{"compound": "CrGaO3", "space_group": "R32", "method": "GGA-PBEsol", "magnetic moment [μB/atom]": 0.00}
{"compound": "alpha-PbF2", "method": "GGA-PBEsol", "calculated bandgap energy [eV]": 4.22, "expt.": "PbF2 (phase not stated): band gap = 5.8 eV (300 K)"}
{"compound": "2H-WSe2", "system": "-1.6% uniaxial strain along [1-100]", "method": "GFN1-xTB (tight binding)", "lowest zone-centre optic mode frequency (negative when imaginary) [cm⁻¹]": 23.34}
{"compound": "MnTe", "space_group": "P6_3/mmc", "method": "GGA-PBEsol", "remark": "not the ground state", "magnetic moment [μB/atom]": 1.91}
{"compound": "Ti3GeO8", "space_group": "P2/m", "method": "GGA-PBE", "calculated bandgap energy [eV]": 1.60}
{"compound": "Zn2SnGeO6", "space_group": "R3", "method": "revPBE", "remark": "doubtful: it includes the strain energy of another functional's geometry", "ΔEf [eV atom⁻¹]": -1.33}
{"compound": "InGa2AlP4", "space_group": "Pm", "method": "LDA", "atomic volume [A^3/atom]": 21.0}
{"compound": "CdHgSeTe", "space_group": "P3m1", "method": "MACE-MPA-0 (machine-learned potential)", "remark": "without LO-TO splitting", "highest phonon wavenumber at q = 0 (without LO–TO splitting) [cm⁻¹]": 139}
{"compound": "cubic K2SnBr6", "space_group": "Fm-3m", "method": "r²SCAN", "atomic volume [A^3/atom]": 33.5}
{"compound": "Ca5Ga2As6", "space_group": "Pbam", "system": "+2.4% biaxial strain in the (100) plane, other dimensions held", "method": "PBE0", "calculated lowest direct bandgap [eV]": 1.456}
{"compound": "LiAgP2S6", "space_group": "C2", "method": "GGA-PBEsol", "atomic volume [A^3/atom]": 20.2}
{"compound": "B1 RbBr", "method": "GGA-PBE", "calculated bandgap energy [eV]": 4.19, "expt.": "band gap = 7.2 eV (rock salt, mostly low-temperature values)"}
{"compound": "Ge2Sc2Te5", "space_group": "Cm", "method": "LDA", "remark": "doubtful", "CBM effective mass [m_0]": 0.69}
{"compound": "AuAg9InSn", "space_group": "Pm", "method": "vdW-DF-cx", "ΔEf [eV atom⁻¹]": -0.03}
{"compound": "Na2TaNbO6", "space_group": "R3", "system": "+2% biaxial strain in the (0001) plane, other dimensions held", "method": "HSE06@PBE", "calculated lowest direct bandgap [eV]": 4.583}
{"compound": "alpha-cristobalite GeO2", "space_group": "P4_12_12", "method": "r²SCAN", "calculated bandgap energy [eV]": 3.88, "expt.": "GeO2 (rutile, P42/mnm): band gap = 4.68 eV (10 K, optical absorption)"}
{"compound": "TaWMo2Se8", "space_group": "Cm", "system": "+2.25% uniaxial strain along [010], other dimensions held", "method": "r2SCAN+rVV10", "remark": "doubtful", "DOS near EF (about ±0.4 eV) [states/eV per atom]": 0.245}
{"compound": "InGaAlP3", "space_group": "P3m1", "method": "GGA-PBEsol", "stiffness matrix element C13 [GPa]": 42.09, "stiffness matrix element C33 [GPa]": 156.8, "stiffness matrix element C44 [GPa]": 36.94, "Poisson's ratio (Voigt–Reuss–Hill average)": 0.271, "empirical Vickers hardness estimate [GPa]": 6.353, "polycrystalline longitudinal sound velocity [km/s]": 5.906}
{"compound": "wurtzite MgO", "space_group": "P6_3mc", "system": "+1.6% uniaxial strain along [11-20]", "method": "HSE06@PBE", "calculated bandgap energy [eV]": 4.95, "expt.": "unstrained MgO (Fm-3m): band gap = 7.8 eV (direct)"}
{"compound": "TlMnF3", "space_group": "Pm-3m", "method": "LDA", "remark": "not the ground state", "largest local magnetic moment (spin contribution) [Bohr magnetons]": 4.890, "expt.": "ordered moment = 4.9 μB (for Mn, neutron powder diffraction)"}
{"compound": "Ta2WMo2", "space_group": "I4mm", "system": "+1.5% biaxial strain in the (001) plane", "method": "GGA-PBE", "atomic volume [A^3/atom]": 16.9}
{"compound": "Hf2TaNbN4", "space_group": "P2/m", "system": "at 8 GPa", "method": "GGA-PBE", "calculated bandgap energy [eV]": 0.00}
{"compound": "Pb2TeS", "space_group": "R-3m", "system": "-1.5% biaxial strain in the (0001) plane", "method": "GGA-PBE", "lattice strain Δd/d0 of the (0001) planes [%]": 1.520}
{"compound": "SbNbSe4", "space_group": "Cmmm", "method": "PET-MAD-S 1.6 (machine-learned potential)", "atomic volume [A^3/atom]": 26.8}